SnMoO5 (I4mm), external pressure of 1.5 GPa
functional: PET-OMat-S (machine-learned potential)
volume per atom: 18.6 Å3/atom

ordered Cd0.5Zn0.5O (P-4m2), uniaxial [100] strain of -1.5%
functional: PBE
E_strain: 0.952 meV atom⁻¹
tension-positive uniaxial stress: -1.207 GPa

CdI2-type PtSe2, biaxially strained by -2% in the (0001) plane
functional: PBE+D3(BJ)
ε⊥ (normal to the (0001) plane): 3.016 %

Ag3SI (R32)
functional: PBEsol
computed energy band gap: 0.16 eV
experimental value: Ag3SI (β, Pm-3m): optical gap = 1.11 eV (298 K, annealed, photoacoustic spectroscopy)

beta-NiAl
functional: r2SCAN
volume per atom: 11.7 Å3/atom
experimental value: volume = 11.96 Å³/atom (diffraction)

MgCu2-type BaPd2, biaxially strained by +1.6% in the (001) plane
functional: PET-MAD-S 1.6 (machine-learned potential)
E_strain: 1.390 meV atom⁻¹
mean in-plane stress (negative in compression): 0.820 GPa

MoSe2, two-dimensional (2D) nanosheet
functional: PBEsol
E_vac − E_CBM: 3.76 eV

Sr5Bi3 (P63/mcm), uniaxial [1-100] strain of +1.5%
functional: PBEsol
volume per atom: 37.6 Å3/atom

TiSi (Cmmm), +1.6% uniaxial strain along [001], other dimensions held
functional: PBEsol
nearest-neighbor distance averaged over all atoms: 2.639 Å
shortest Si nearest-neighbour distance: 2.639 Å
maximum first-shell bond length around silicon: 2.820 Å

ordered Ga0.25Al0.75P0.5As0.5 (R3m)
functional: PBEsol
enthalpy of formation: -0.46 eV per atom

BaPbTi2O6 (Fm-3m)
functional: PET-OMat-S (machine-learned potential)
volume per atom: 12.8 Å3/atom

ZrNbSi4 (F222)
functional: PBEsol
density of electronic states g(E) within roughly 0.2 eV on either side of the Fermi level: 0.229 states/eV per atom

Ga4Al2N3P3 (Cm)
functional: MACE-MPA-0 (machine-learned potential)
remark: without LO-TO splitting
highest Γ-point phonon frequency: 583 cm^-1

ordered Sn0.5Si0.5O2 (P2), biaxially strained by +1.2% in the (100) plane
functional: PBEsol
mh* (harmonic average over directions): 4.827 m_0
E_strain: 0.340 meV atom⁻¹
mean in-plane stress (negative in compression): 0.613 GPa

AuAg9In2 (Cmmm), shear strain of +2.25% between the [001] and [010] directions
functional: PET-MAD-S 1.6 (machine-learned potential)
E_strain: 1.061 meV atom⁻¹
stress in shear: 0.826 GPa

In2Pd3Ge (R-3m)
functional: SevenNet-0 (machine-learned potential)
remark: without LO-TO splitting
highest Γ-point phonon frequency: 224 cm^-1